Calculated properties

HSE03 predicts that wurtzite GaP has a calculated band gap of 1.9 eV. Experiment gives GaP (P63mc) a band gap of 2.19 eV (nanostructure, film, 10 K, photoluminescence excitation).

HSEsol predicts that Co₄N (Pm3̄m) has a calculated band gap of 0.0 eV.

GGA-PBE predicts that Li₃Ti₂Zn₃ (P4mm) (same cell size and shape as Li₃Mn₂Zn₃) has a calculated band gap of 0.0 eV.

LDA gives Hf₅C₃Ta₂ (C2/m) (under an applied pressure of 3 GPa) a calculated band gap of 0.0 eV.

LDA gives AgO₄I (I4̄2m) (remark: doubtful: the gap is so narrow that the bands may be crossed or inverted) a calculated band gap of 0.1 eV. In experiments on AgO4I (I41/a), the band gap is 1.69 eV (direct).

GGA-PBEsol predicts that Mn₆Pt₅Cu (Pmmm) ((010) plane strained biaxially by -2.4%) has a calculated band gap of 0.0 eV.

GGA-PBEsol gives hexagonal GaS (starting from the P63/mmc structure) a calculated band gap of 1.5 eV. Experiment gives it a band gap of 2.55 eV (derivative of transmittance and reflectance spectra).

r²SCAN gives Pt₂CuAl₆ (P3̄m1) (under an applied pressure of 2 GPa) a calculated band gap of 0.0 eV.

HSE06@PBE gives cubic perovskite CaZrO₃ (under an applied pressure of 3 GPa) a calculated band gap of 5.3 eV.

HSE06@PBE predicts that a freestanding sheet of InS (uniaxial strain of +4.5% parallel to the shortest primitive vector) has a calculated band gap of 2.4 eV.

GGA-PBEsol predicts that SnGeC₂ (Cm) ((001) plane strained biaxially by +0.5%) has a calculated band gap of 1.9 eV.

HSE06@PBE predicts that MgSn₃O₄ (Pm) (under an applied pressure of 2 GPa) has a calculated band gap of 1.5 eV.

LDA predicts that Ag₄SrP₂ (R3̄m) has a calculated band gap of 0.0 eV.

HSE06 predicts that CdSn₂ZnO₄ (P4/nmm) has a calculated band gap of 1.6 eV.

GGA-PBEsol predicts that Sr2CdMoS6 (I4/m) has a calculated band gap of 0.0 eV.

HSE06@PBE gives InGa2P3 (Cm) (+2.25% uniaxial strain along [100]) a calculated band gap of 1.9 eV.

r²SCAN gives Al2NCl (P3m1) a calculated band gap of 0.0 eV.

GGA-PBE gives Pt₃Pb₂TeS (R3m) ((0001) in-plane biaxial strain of +1.5%, no out-of-plane cell relaxation) a calculated band gap of 0.0 eV.

PBEsol0 gives wurtzite CdSe (P6₃mc) (uniaxial strain ∥ [0001]: -2%) a calculated band gap of 2.0 eV. Measurements on unstrained CdSe (P63mc) find a band gap of 1.8 eV (0 K).

GGA-PBEsol predicts that Zr₂N (P4₂/mnm) (uniaxial strain ∥ [001]: +2.4%) has a calculated band gap of 0.0 eV.

GW (G0W0@PBE) gives Sn2GeSi7 (Cm) (+2% biaxial strain in the (010) plane) a calculated band gap of 0.6 eV.

GGA-PBE gives YGaN2 (I41/amd) (on the lattice of YInN2) a calculated band gap of 0.7 eV.

r²SCAN gives Sc₅In₂N₇ (C2/m) (C2/m ordering, 33% unlike pairs) a calculated band gap of 1.0 eV.

revPBE gives GeSnO₄ (Cmmm) (same cell size and shape as GeTiO₄) a calculated band gap of 1.2 eV.